NiCoFe5Mn [Immm], -1.5% biaxial strain parallel to (001) by r²SCAN => magnetic moment per atom 2.37 μB/atom
Pt5Fe [Cmmm] by LDA => magnetic moment per atom 0.73 μB/atom
MnRb2CsO4 [I-42m], under an applied pressure of 1.5 GPa by HSE => magnetic moment per atom 0.25 μB/atom
CuCo [P3m1] by LDA => magnetic moment per atom 0.76 μB/atom
MnSb2O6 [P-31m] by N12 => magnetic moment per atom 0.56 μB/atom [experimental value: saturation moment per atom 0.5444 μB (powder, in a saturating field, 2.4 K, pulsed-field magnetisation up to 25 T)]
PtPd3Co4 [I4/mmm] by vdW-DF-cx => magnetic moment per atom 1.10 μB/atom
Ir5Cr [Cmmm], parallel (FM) spin order by MS-PBEl => magnetic moment per atom 0.17 μB/atom
CdCuCe [P-62m] by GGA-PBEsol (remark: doubtful) => magnetic moment per atom 0.03 μB/atom
ZrV3O6 [R-3], on the lattice of ZrNb3O6 by GGA-PBEsol (remark: doubtful: the run may have ended in a false, metastable or unconverged electronic or spin state) => magnetic moment per atom 0.59 μB/atom
Co2FeGe [P4/mmm], +0.8% biaxial strain parallel to (001) by r²SCAN => magnetic moment per atom 1.46 μB/atom [experimental value: unstrained Co2FeGe (Fm-3m): net moment 1.44 μB/atom]
Cu2Ru2Co3 [C2/m] by HSE03 => magnetic moment per atom 1.09 μB/atom
Ni2Cd2MgO5 [Cm] by LDA => magnetic moment per atom 0.15 μB/atom
Na2IrF6 [P-31m], at 5 GPa by PBEsol+SOC => magnetic moment per atom 0.03 μB/atom
InPt6Mn [P4/mmm] by r²SCAN => magnetic moment per atom 0.57 μB/atom
BiGd2O2 [I4/mmm], [001], [100] shear strain component = +4.5% by EV93 => magnetic moment per atom 2.79 μB/atom
V2MoSe6 [P-6m2] by LDA => magnetic moment per atom 0.16 μB/atom
Ta2VScO8 [P2], -1.5% biaxial strain parallel to (001) by SCAN+rVV10 => magnetic moment per atom 0.17 μB/atom
Cu3Co3C2 [R32] by MGGAC => magnetic moment per atom 0.30 μB/atom
Ni6PdRh2Fe3 [Pmm2] by HSE12s (remark: doubtful: the cell isn't fully relaxed) => magnetic moment per atom 1.53 μB/atom
L12-ordered PtFe3, uud state by GGA-PBEsol => magnetic moment per atom 0.87 μB/atom [experimental value: PtFe3 (Cu3Au type, Pm-3m): saturation moment per atom 2.24 μB (0 K, ordered state)]
HfNbMn2 [P4/mmm] by r²SCAN => magnetic moment per atom 0.73 μB/atom
Bi2Cr2Ra [I4/mmm], under an applied pressure of 2 GPa by r²SCAN => magnetic moment per atom 0.00 μB/atom
PdMnSeS3 [Cm], in the unit cell of MnNiSeS3 by r2SCAN+rVV10 => magnetic moment per atom 0.48 μB/atom
L21 AlCo2Mn by WC => magnetic moment per atom 1.01 μB/atom [experimental value: saturation moment per atom 1 μB]